1. B1 gadolinium mononitride: optB88-vdW spin moment of Gd 6.86 μB; vs experiment: GdN (Fm-3m): ordered moment 7 μB (film, 79.4 nm, for Gd, SQUID saturation magnetisation)
2. C15 GdPt2: rVV10 spin moment of Gd 6.94 μB
3. GdNi [Cmcm]: vdW-DF3-opt2 spin moment of Gd 6.97 μB, spin moment of Ni 0.03 μB; vs experiment: ordered moment 0.12 μB (for Ni, roughly, spin and orbital parts together, opposite to the Gd moments, at 25 K, by x-ray magnetic circular dichroism, on a polycrystal)
4. GdRh2 [Fd-3m]: r2SCANh spin moment of Gd 7.17 μB